Compound, Space group, System, lab value, Theory, Result
CaMg2Sb2, P-3m1, +0.5% biaxial strain in the (0001) plane, "unstrained CaMg2Sb2 (P-3m1): thermal conductivity 4.55 W/(m K) (polycrystal, 295 K, laser flash)", PET-OMAD-S+D3(BJ) (machine-learned potential), mean lattice thermal conductivity at 300 K 6.074 W/(m K); lattice thermal conductivity across the c axis at 300 K 6.024 W/(m K); lattice thermal conductivity along the c axis at 300 K 6.175 W/(m K); mean lattice thermal conductivity at 300 K with a single isotope of each element 6.146 W/(m K)
B3 beryllium selenide, -, -, -, PET-MAD-S 1.6+D3(BJ) (machine-learned potential), mean lattice thermal conductivity at 300 K 111.2 W/(m K); mean lattice thermal conductivity at 300 K with a single isotope of each element 266.3 W/(m K)
antiperovskite Sr₃NSb, -, -, -, PET-OMat-S (machine-learned potential), mean lattice thermal conductivity at 300 K 2.431 W/(m K); mean lattice thermal conductivity at 300 K with a single isotope of each element 2.437 W/(m K)
MgZn₃O₄, Pm-3m, -, -, PBEsol, mean lattice thermal conductivity at 300 K 11.94 W/(m K); mean lattice thermal conductivity at 300 K with a single isotope of each element 12.10 W/(m K)
CaZn₂P₂, P-3m1, at 10 GPa, "CaZn2P2 (P-3m1) at ambient pressure: thermal conductivity 3.3 W/(m K) (295 K, experimental lattice thermal conductivity)", PET-MAD-S 1.6+D3(BJ) (machine-learned potential), mean lattice thermal conductivity at 300 K 12.76 W/(m K); lattice thermal conductivity across the c axis at 300 K 14.11 W/(m K); lattice thermal conductivity along the c axis at 300 K 10.07 W/(m K); mean lattice thermal conductivity at 300 K with a single isotope of each element 13.44 W/(m K)
aluminium antimonide, F-43m, -, "thermal conductivity 60 W/(m K) (sphalerite, 300 K)", PBEsol, mean lattice thermal conductivity at 300 K 40.81 W/(m K); mean lattice thermal conductivity at 300 K with a single isotope of each element 41.72 W/(m K)
marcasite-type RuAs2, Pnnm, at 4 GPa, "RuAs2 (Pnnm) at ambient pressure: thermal conductivity 16 W/(m K) (polycrystal, 295 K, laser flash)", PET-OMat-S+D3(BJ) (machine-learned potential), mean lattice thermal conductivity at 300 K 39.84 W/(m K); mean lattice thermal conductivity at 300 K with a single isotope of each element 42.25 W/(m K)
GaB₃P₄, P-43m, -, -, PBEsol, mean lattice thermal conductivity at 300 K 93.64 W/(m K); mean lattice thermal conductivity at 300 K with a single isotope of each element 102.4 W/(m K)
Ga₂AlN₃, P3m1, +1% biaxial strain in the (0001) plane, -, PET-OMAD-S (machine-learned potential), mean lattice thermal conductivity at 300 K 109.8 W/(m K); lattice thermal conductivity across the c axis at 300 K 122.4 W/(m K); lattice thermal conductivity along the c axis at 300 K 84.70 W/(m K); mean lattice thermal conductivity at 300 K with a single isotope of each element 119.9 W/(m K)
B4 zinc monoxide, -, +0.75% biaxial strain in the (0001) plane, "unstrained ZnO (P63mc): thermal conductivity 54 W/(m K) (single crystal, along c, 300 K); unstrained ZnO (wurtzite, P63mc): thermal conductivity 0.54 W/(cm K) (300 K), thermal conductivity 60 W/(m K) (in the basal plane)", PET-OMat-S+D3(BJ) (machine-learned potential), mean lattice thermal conductivity at 300 K 46.47 W/(m K); lattice thermal conductivity across the c axis at 300 K 43.71 W/(m K); lattice thermal conductivity along the c axis at 300 K 51.98 W/(m K); mean lattice thermal conductivity at 300 K with a single isotope of each element 51.37 W/(m K)
B3 beryllium telluride, -, -, -, PET-OMAD-S (machine-learned potential), mean lattice thermal conductivity at 300 K 88.47 W/(m K); mean lattice thermal conductivity at 300 K with a single isotope of each element 170.8 W/(m K)
fluorite-type barium difluoride, -, at 10 GPa, "BaF2 (cubic, Fm-3m) at ambient pressure: thermal conductivity 11.7 W/(m K) (286 K)", PET-OMAD-S (machine-learned potential), mean lattice thermal conductivity at 300 K 19.36 W/(m K); mean lattice thermal conductivity at 300 K with a single isotope of each element 19.53 W/(m K)
ZnInAlO4, R3m, -, -, PET-OMat-S (machine-learned potential), mean lattice thermal conductivity at 300 K 16.77 W/(m K); lattice thermal conductivity across the c axis at 300 K 20.62 W/(m K); lattice thermal conductivity along the c axis at 300 K 9.068 W/(m K); mean lattice thermal conductivity at 300 K with a single isotope of each element 17.23 W/(m K)
NaNbSe2, P63/mmc, -, -, PET-MAD-S 1.6 (machine-learned potential), mean lattice thermal conductivity at 300 K 9.575 W/(m K); lattice thermal conductivity across the c axis at 300 K 12.20 W/(m K); lattice thermal conductivity along the c axis at 300 K 4.329 W/(m K); mean lattice thermal conductivity at 300 K with a single isotope of each element 9.954 W/(m K)
ScGaN₂, P-4m2, -, -, PET-MAD-S 1.6 (machine-learned potential), mean lattice thermal conductivity at 300 K 64.92 W/(m K); lattice thermal conductivity across the c axis at 300 K 76.87 W/(m K); lattice thermal conductivity along the c axis at 300 K 41.02 W/(m K); mean lattice thermal conductivity at 300 K with a single isotope of each element 67.54 W/(m K)
marcasite-type iron diselenide, Pnnm, +1.2% biaxial strain in the (100) plane, "unstrained FeSe2 (Pnnm): thermal conductivity 7.96 W/(m K) (polycrystal, 99.7% dense, 300 K, less the electrons' part, laser flash)", PET-MAD-S 1.6 (machine-learned potential), mean lattice thermal conductivity at 300 K 24.95 W/(m K); mean lattice thermal conductivity at 300 K with a single isotope of each element 29.56 W/(m K)
B3 aluminium arsenide, -, -, "thermal conductivity 84 W/(m K) (sphalerite, 300 K)", PBEsol, mean lattice thermal conductivity at 300 K 72.91 W/(m K); mean lattice thermal conductivity at 300 K with a single isotope of each element 72.91 W/(m K)
rocksalt magnesium monosulfide, -, at 10 GPa, -, PBEsol, mean lattice thermal conductivity at 300 K 42.60 W/(m K); mean lattice thermal conductivity at 300 K with a single isotope of each element 45.63 W/(m K)
In₂AlP₃, I-4m2, -, -, PET-OMAD-S (machine-learned potential), mean lattice thermal conductivity at 300 K 29.21 W/(m K); lattice thermal conductivity across the c axis at 300 K 32.45 W/(m K); mean lattice thermal conductivity at 300 K with a single isotope of each element 29.29 W/(m K)
KZnAs, P-6m2, -, -, PET-MAD-S 1.6 (machine-learned potential), mean lattice thermal conductivity at 300 K 4.905 W/(m K); lattice thermal conductivity across the c axis at 300 K 6.492 W/(m K); lattice thermal conductivity along the c axis at 300 K 1.732 W/(m K); mean lattice thermal conductivity at 300 K with a single isotope of each element 5.009 W/(m K)
AlBN₂, R3m, +0.5% uniaxial strain along [0001], -, PET-OMAD-S (machine-learned potential), mean lattice thermal conductivity at 300 K 36.18 W/(m K); lattice thermal conductivity across the c axis at 300 K 33.46 W/(m K); lattice thermal conductivity along the c axis at 300 K 41.62 W/(m K); mean lattice thermal conductivity at 300 K with a single isotope of each element 36.63 W/(m K)
CaAl2Si2-type BaMg₂As₂, -, -, -, PET-MAD-S 1.6 (machine-learned potential), mean lattice thermal conductivity at 300 K 5.429 W/(m K); lattice thermal conductivity across the c axis at 300 K 5.753 W/(m K); lattice thermal conductivity along the c axis at 300 K 4.781 W/(m K); mean lattice thermal conductivity at 300 K with a single isotope of each element 5.490 W/(m K)
α-rhombohedral elemental boron, -, -, "B (phase not stated): thermal conductivity 25.96 W/(m K) (298 K, crystalline boron); B (β, R-3m): thermal conductivity 0.27 W/(cm K), or 27 W/(m K) (single crystal, 290 K, averaged over crystal directions); B (β-rhombohedral, R-3m): thermal conductivity 27.4 W/(m K) (298 K)", PET-OMAD-S (machine-learned potential), mean lattice thermal conductivity at 300 K 117.2 W/(m K); lattice thermal conductivity across the c axis at 300 K 97.94 W/(m K); lattice thermal conductivity along the c axis at 300 K 155.6 W/(m K); mean lattice thermal conductivity at 300 K with a single isotope of each element 142.3 W/(m K)
cubic cadmium(II) selenide, F-43m, at 1.5 GPa, CdSe (P63mc) at ambient pressure: thermal conductivity 0.063 W/(cm K) (300 K), PBEsol, mean lattice thermal conductivity at 300 K 7.147 W/(m K); mean lattice thermal conductivity at 300 K with a single isotope of each element 7.382 W/(m K)